According to DFT-PBE, cubic La3GaBr3 (space group No. 221) has an a-axis lattice constant of 6.145 Å, a mass density of 5.197 g cm⁻³ and an average distance from each atom to its closest neighbor of 3.072 Å. Experimentally, La3GaBr3 (Pm-3m) has a = 6.075 Å (diffraction).
According to DFT-PBEsol, a sheet of SnGeSe4 has an E_f of -0.22 eV per atom.
At the MACE-MPA-0 (machine-learned potential) level, MoCoNi (space group I4mm) shows an E_f of 0.08 eV per atom.
At the DFT-PBE level, Sc4GaN5 (space group R-3m) (remark: doubtful: it includes the strain energy of another functional's geometry) shows an E_f of -1.58 eV per atom.
According to r2SCAN+D3(BJ), monoclinic CuGaI4 (space group No. 10) (at 1.5 gigapascals) has an a-axis lattice constant of 6.484 Å, a b of 3.967 Å, a c of 6.822 Å, a mass density of 6.065 g cm⁻³ and an average distance from each atom to its closest neighbor of 2.768 Å.
According to HSE06@PBE, tetragonal BaCdPF (space group No. 129) (biaxially strained by +1.5% in the (001) plane) has a calculated direct gap E_g,dir of 1.743 eV.
At the DFT (r2SCAN) level, YScIn2N4 (space group R-3m) (-4.5% uniaxial strain along [11-20], other dimensions held) shows a static dielectric constant ε_0 of 34.8.
At the HSE06@PBE level, triclinic Be10ZnCdO12 (space group No. 1) (biaxially strained by +1% in the (010) plane) shows a calculated VBM–CBM gap of 4.92 eV.
At the PET-OMat-S (machine-learned potential) level, monoclinic NiSnNb2O8 (space group No. 12) shows a min. optical phonon freq. at Γ (imag. as negative) of 125.3 cm^-1.
According to DFT-PBE, an isolated sheet of Ge2SSe3 has a DOS within ~0.2 eV of E_F of 0.206 states/eV per atom.
According to DFT-PBEsol, trigonal C7Sn (space group No. 156) has an E_f of 0.89 eV per atom.
According to SevenNet-0 (machine-learned potential), trigonal Li2CaMgP2O8 (space group No. 147) has a min. optical phonon freq. at Γ (imag. as negative) of -64.72 cm^-1.
At the rev-vdW-DF2 level, orthorhombic WV2ReS8 (space group No. 25) shows a volume per atom of 17.3 Å3/atom.
According to PET-MAD-S 1.6 (machine-learned potential), tetragonal KNa2SbI6 (space group No. 83) has a volume per atom of 45.2 Å3/atom.
According to rev-vdW-DF2, monoclinic manganese dichloride (MnCl2) (space group No. 12) (-3% equibiaxial strain in (001), other strain components zero) has a net magnetic moment μ of 0.00 μB/atom.
At the DFT-PBEsol level, MnCo4Ni3 (space group P-4m2) (+2% uniaxial strain along [001]) shows a strain averaged over the two transverse directions of -0.709 %.
At the MACE-MPA-0 (machine-learned potential) level, monoclinic Ga3AlB2N6 (space group No. 8) shows an E_f of -0.41 eV per atom.
According to DFT-PBE, L10 PtHg has a Debye temperature Θ_D from the average sound velocity of 174.3 K. Measurements on PtHg (phase not stated) find a Debye temperature of 206 K (from two-phase Hg63Pt37 sample, Mössbauer recoil-free fraction).
According to DFT-PBEsol, TaRe2Mo2P5 (space group Amm2) (at 7.5 GPa) has a DOS within ~0.2 eV of E_F of 0.494 states/eV per atom.
According to DFT (LDA), cubic cesium hexabromoplatinate(IV) (Cs2PtBr6) (space group No. 225) has a conduction-band effective mass of 0.65 m_0.
According to DFT-PBE, hexagonal NdNiP (space group No. 194) has a volume per atom of 18.4 Å3/atom.
At the PBE0@PBE level, tetragonal InGaPAs (space group No. 115) (biaxially strained by +0.75% in the (001) plane) shows a calculated direct gap E_g,dir of 1.798 eV.
According to DFT-PBE, rhombohedral AlGa3O6 (space group No. 146) (+2% equibiaxial strain in (0001), other strain components zero) has a hole eff. mass (directional harmonic avg.) of 1.683 m_0 and an average in-plane stress (tensile positive) of 9.730 GPa.
At the MACE-MPA-0 (machine-learned potential) level, Sc2InGa3N6 (space group Cm) shows an E_f of -0.61 eV per atom.
At the HSE06@PBE level, rock salt rubidium chloride shows a calculated VBM–CBM gap of 6.24 eV. Measurements on it find a band gap of 8.5 eV (rock salt, mostly low-temperature values).
At the DFT (r2SCAN) level, hexagonal zinc(II) sulfide shows a volume per atom of 19.5 Å3/atom. Experimentally, it has a volume of 19.81 Å³/atom (diffraction).
According to DFT (r2SCAN), cubic Rb2TaCl6 (space group No. 225) has a Poisson's ratio (Voigt–Reuss–Hill average) of 0.275, an isotropic aggregate V_P of 2.621 km s⁻¹, a S-wave velocity of the polycrystalline material of 1.461 km s⁻¹ and a Debye temperature Θ_D from the average sound velocity of 158.9 K.
According to r2SCAN+rVV10, tetragonal SnMgS2 (space group No. 107) has a hole eff. mass (directional harmonic avg.) of 0.342 m_0.
At the GW (G0W0@PBE) level, tetragonal Ga3AlAs4 (space group No. 115) shows a calculated direct gap E_g,dir of 1.216 eV. Experimentally, Ga0.75Al0.25As (alloy, F-43m) has a band gap of 1.81 eV (film, 300 K, direct, reflectivity).
At the hybrid DFT (HSE06) level, monoclinic Na2Cu2WO6 (space group No. 12) shows a net magnetic moment μ of 0.00 μB/atom.
According to hybrid DFT (HSE06), tetragonal W3MoO12 (space group No. 75) has a calculated VBM–CBM gap of 1.84 eV.
According to PBE+D3(BJ), LiCa2Ga (space group Fm-3m) has a bulk modulus B_0 of 31 GPa.